| formula | space group | lab value | functional | average volume per atom [Å3/atom] |
|---|---|---|---|---|
| ScOI | C2/m | - | r²SCAN+rVV10 | 22.3 |
| Al8 Ni4 Zr1 | I4/mmm | - | DFT-r2SCAN | 13.9 |
| Al1 Rb1 Sb2 | P4_2/mnm | - | r²SCAN+rVV10 | 34.5 |
| I | P4_12_12 | I (Cmce): volume = 41.15 Å³/atom (100 K, diffraction) | DFT-PBE | 51.8 |